{"compound": "ThCr2Si2-type BaFe2As2", "system": "-1.5% biaxial strain in the (110) plane", "method": "PBE", "remark": "doubtful", "cell volume per atom [Å3/atom]": 19, "measured": "unstrained BaFe2As2 (I4/mmm): volume = 20.43 Å³/atom (293 K, diffraction)"}
{"compound": "Ni2Ag3Cu2Ga", "space_group": "Pmmm, orthorhombic", "method": "PET-OMat-S (machine-learned potential)", "cell volume per atom [Å3/atom]": 14}